ordered Hf0.5Zr0.5Se2 in No. 59; GGA-PBE; density ρ 6.731 g/cc; nearest-neighbor distance averaged over all atoms 2.685 Å; a-axis lattice constant 4.627 Å; lattice parameter b 4.631 Å; cell length c 13.48 Å; average distance from the Se site to its 2 nearest neighbors 2.685 Å
awaruite (Ni3Fe), -0.5% strain applied along the [001] axis; EAM (force field); strain energy 0.189 meV atom⁻¹; longitudinal stress in uniaxial tension (+) or compression (−) -1.164 GPa
ZrNi4As2 in No. 136, (001) plane strained biaxially by +2%; r2SCAN meta-GGA; average DOS within approximately ±0.4 eV of the Fermi level 0.717 states/eV per atom
TaW2MoN4 in No. 156, (0001) plane strained biaxially by -1.2%; PET-OMAD-S (machine-learned potential); cell volume per atom 12 Å³/atom
PdNiSn2 in No. 26; PET-OMat-S (machine-learned potential); VRH shear modulus G 31.40 GPa; Young's modulus E in the Hill approximation 85.16 GPa; isotropic Poisson ratio (VRH) 0.356; longitudinal wave speed c_L in a polycrystal 3.938 km s⁻¹; isotropic aggregate V_S 1.862 km s⁻¹; Debye characteristic temperature from elastic data 236.1 K
Ti3Pb2S2 in No. 166; SevenNet-0 (machine-learned potential); elastic constant C44 26.82 GPa; isotropic Poisson ratio (VRH) 0.320; longitudinal wave speed c_L in a polycrystal 3.859 km s⁻¹; isotropic aggregate V_S 1.984 km s⁻¹; Debye characteristic temperature from elastic data 241.8 K
SrMgMn2O5 in No. 47; GGA-PBE (remark: not the ground state); average DOS within approximately ±0.2 eV of the Fermi level 0.114 states/eV per atom; spin polarization near E_F 49.02 %; largest atomic spin magnetic moment 3.275 μB
SnSiC2 in P3m1, -3% uniaxial strain along [1-100]; GGA-PBEsol; hole effective mass (harmonic mean over directions) 0.468 m_e; strain energy 11.28 meV atom⁻¹; longitudinal stress in uniaxial tension (+) or compression (−) -9.212 GPa
CSiO4 in No. 216; GGA-PBE; total (electronic + ionic) dielectric constant 5
HfZrMo4N6 in No. 146; PET-OMat-S (machine-learned potential) (remark: without LO-TO splitting); highest-frequency Γ mode without LO–TO splitting 561 cm^-1
rock-salt ScSe in No. 225, +1.6% strain applied along the [111] axis; MACE-MPA-0 (machine-learned potential); strain energy 0.899 meV atom⁻¹; longitudinal stress in uniaxial tension (+) or compression (−) 0.887 GPa
CsRbMg2I6 in No. 187; mBJ; calculated minimum direct band gap 4.348 eV
Ti2AlCu in P4/mmm; EAM (force field); minimum optical phonon frequency ω_min at the Γ point (imaginary modes negative) 138.9 cm^-1
wurtzite-derived orthorhombic ZnSnN2 in No. 33; GGA-PBEsol; cell volume per atom 14 Å³/atom
rock-salt LaAs in Fm-3m, -1.5% biaxial strain in the (110) plane; PBE+D4; cell volume per atom 28 Å³/atom [experiment: unstrained LaAs (Fm-3m): volume 28.72 Å³/atom (diffraction)]
PdZnP4 in No. 7, [001] axis strained by -3%, remaining dimensions unchanged; GGA-PBEsol; CBM effective mass 0.30 m_e
VMoSSeTe2 in P3m1, at 1 GPa; DFT-LDA; magnetic moment 0.1 μB/atom
CsCl-type MgAg; GGA-PBEsol; average DOS within approximately ±0.2 eV of the Fermi level 0.286 states/eV per atom; mean Fermi velocity ⟨v_F⟩ 12.86 10⁵ m/s; VRH shear modulus G 30.58 GPa; Young's modulus E in the Hill approximation 80.44 GPa; elastic constant C11 88.65 GPa; elastic constant C12 64.39 GPa [experiment: C11 84 GPa (B2, single crystal, 298 K), C12 56 GPa (B2, single crystal, 298 K)]
Ge2S2TeSe, isolated sheet, -1.6% in-plane biaxial strain; MACE-MPA-0 (machine-learned potential); strain energy 5.853 meV atom⁻¹; average in-plane stress (tensile positive) -1.654 N/m
HfTi2C3 in No. 12, +2% strain applied along the [100] axis; PET-MAD-S 1.6 (machine-learned potential); cell volume per atom 11 Å³/atom
Hf6AlSiC4 in No. 187; MACE-MPA-0 (machine-learned potential); minimum optical phonon frequency ω_min at the Γ point (imaginary modes negative) 45.61 cm^-1
Pd4Ni4Ge3Si5 in No. 6; GGA-PBEsol; average DOS within approximately ±0.4 eV of the Fermi level 0.284 states/eV per atom
MnP-type RhGe, +1.2% shear, axes [001] and [010]; GGA-PBE; average DOS within approximately ±0.2 eV of the Fermi level 0.480 states/eV per atom; strain energy 0.505 meV atom⁻¹; τ 0.859 GPa
Li2CO3 in No. 194; mBJ; CBM effective mass 3.14 m_e